DFT results

At the DFT (r2SCAN) level, Cu2HgSiTeS3 (Cm) shows a density of 5.66 g/cm³, an energy above competing phases of 91 meV/atom and a cohesive energy of 3.38 eV/atom. According to DFT (r2SCAN), GaAlTe3 (Cc) has a formation energy of -0.48 eV per atom. At the PET-MAD, on structures that it relaxed and DFT didn't level, a CaHf2Ir3(001) slab (P4/mmm) (remark: on (001), O next to Ca, H to Ca and Ir) shows an energy of H2O's fragments side by side by a learned potential, which relaxed the structures of -1.96 eV. According to r2SCAN+rVV10, Zr2Se2S (C2/m) has a density of 5.64 g/cm³, an energy above competing phases of 17 meV/atom, a cohesive energy of 5.78 eV/atom and a states at Fermi level of 0.49 per eV per atom. At the r2SCAN+rVV10 level, CeSmSi (I4/mmm) shows a formation energy of -0.65 eV per atom. At the DFT (r2SCAN) level, an Y6Ni2Hg(100) slab (Immm) (remark: on (100), next to Y) shows a barrier to splitting adsorbed H2 in r2SCAN of 0.10 eV and a transition-state energy for splitting H2 in r2SCAN of -0.08 eV. According to HSE06+D3, CdGaSbS (Pca2_1) has a formation energy of -0.44 eV per atom. According to the RPA on formation and cohesion (on r2SCAN's orbitals), zinc-blende GaBi (F-43m) has a formation energy by the RPA of 0.00 eV per atom and a cohesive energy by the RPA of 2.62 eV per atom. At the DFT (r2SCAN) level, LaThN2 (R-3m) shows a magnetic moment of 0.00 μB per atom. According to r2SCAN+U, Mo13O33 (P1) (remark: the magnetic order is undecided) has a largest atomic moment of 1.30 μB and a magnetisation of 0.00 T. At the hybrid DFT (HSE06) level, Ba2ZnAs2 (Ibam) shows a magnetic moment of 0.00 μB per atom. According to r2SCAN+rVV10, CaCdSe2 (P-4m2) has a formation energy of -1.33 eV per atom. According to DFT (r2SCAN), a Fe4CoIn2(0001) slab (R-3m) has a work function of 4.31 eV. At the r2SCAN+rVV10 level, a neutral Se vacancy in CrVSe3 (R-3) shows a change of the net moment by a vacancy of 0.92 μB. When Ba2Si5N8 (Pmn21) is measured, the optical gap is 4.0 eV (approximate, reflection spectra) and the optical gap is 3.98 eV (approximate). At the hybrid DFT (HSE06) level, Ba2Si5N8 (Pmn21) shows a calculated least direct gap of 4.13 eV and a calculated band gap with spin-orbit coupling of 4.13 eV. At the the study of doping limits (r2SCAN, against HSE06's band edges) level, chalcopyrite BeSnP2 shows a p-type doping limit above the valence-band top of -0.08 eV and a n-type doping limit below the conduction-band bottom of -0.02 eV. In the lab, Na2O2 (P-62m) shows a volume of 12.48 Å³/atom (diffraction). At the hybrid DFT (HSE06) level, Na2O2 (P-62m) shows a volume of 12.3 Å³ per atom. According to DFT (r2SCAN), YOs2Si2 (I4/mmm) has a magnetic moment of 0.00 μB per atom. At the DFT-PBEsol level, BaPdBi (Pnma) shows a shear modulus of 22 GPa and a Young's modulus of 57 GPa. According to RPBE, the (111) surface of Pd16S7 (I-43m) has a surface energy of 0.67 J/m². At the r2SCAN+rVV10 level, a ZnGa2GeN4(110) slab (Pmn2_1) (against: GaN) shows a semilocal ionisation energy of 6.04 eV and a semilocal electron affinity of 3.72 eV. According to DFT (r2SCAN), CuAuSn (P6_3/mmc) has a volume of 18.4 Å³ per atom. At the DFT (r2SCAN) level, Zn2Ge2AsP3 (C2) shows a magnetic moment of 0.00 μB per atom. At the DFT (r2SCAN) level, the (10-10) surface of SrCu2Al3 (P6/mmm) (remark: on the SrAl side of (10−10), with the saddle 0.53 eV below the gas) shows a barrier to splitting gaseous H2O in r2SCAN of 0.00 eV. At the r2SCAN+rVV10 level, a Hg8Cd3WTe12(100) slab (P1) shows a surface energy of 0.27 J/m². At the DFT-PBEsol level, V4AlGeC2 (P-6m2) (rich: C) shows a surface energy of the lowest termination of the easiest face at the C-rich limit of 1.35 J/m² and a work function of the lowest termination of the easiest face at the C-rich limit of 5.38 eV. According to hybrid DFT (HSE06), ilmenite-type calcium stannate has a magnetic moment of 0.00 μB per atom. At the r2SCAN+U level, KCuO (I4/mmm) shows a shear modulus of 15 GPa and a Young's modulus of 40 GPa. At the DFT (r2SCAN) level, AgGeSiP3 (Cm) (anion: P) shows an energy of hydrolysis to PH3 of -1.68 eV per H₂O. At the r2SCAN+rVV10 level, In16Nb15ReO48 (R3) shows a density of 5.33 g/cm³, an energy above competing phases of 124 meV/atom, a cohesive energy of 5.86 eV/atom and a states at Fermi level of 0.05 per eV per atom. At the r2SCAN+U level, Ba7W16SbO48 (P1) shows a volume of 15.7 Å³ per atom. At the DFT (r2SCAN) level, CaCuF5 (C2/c) shows a magnetic moment of 0.00 μB per atom.